formula  space group  case  theory  remark  result  expt.
AgP2VS6  -  Zn substituting for P in a sheet, 1 in 4  PBEsol  not the ground state; doubtful  ionization energy 5.7 eV  -
Mn4As6S3  R3m  Ge substituting for As (site 2 of 4), 1 in 12  LDA  doubtful: it includes the strain energy of another functional's geometry  substitution energy 0.2 eV  -
orthorhombic NiPd2Te2  No. 72  (110) slab, film 10.9 angstroms in thickness  PBEsol  -  work function 4.6 eV  -
Y3MnAl3Si2  P-62m  (10-10) surface, 11.8 Å film  HSE03  not the ground state  calculated band gap 0.0 eV  -
trigonal In3Ag2RhLa3  No. 157  -  HSE03  -  density of states within about 0.4 eV of the Fermi level 0.790 states/eV per atom  -
monoclinic PbHgGe4Se4Te2  No. 8  -  r2SCAN  doubtful: it includes the strain energy of another functional's geometry  energy of mixing from PbGe2Se2Te and HgGe2Se2Te in the P3m1 structure 8.609 meV/atom  -
cubic CaGeO3 perovskite  Pm-3m  -  LDA  -  bulk modulus 209 GPa  CaGeO3 (Pnma): bulk modulus 194.6 GPa (ultrasonic interferometry with synchrotron X-rays)
Ag3Pd  -  (100) film, thickness ≈ 12 Å, indexed as {0001} in the underlying hexagonal cell, Au substituted for the outermost Ag  MS1  -  density of states within about 0.2 eV of the Fermi level 0.270 states/eV per atom  -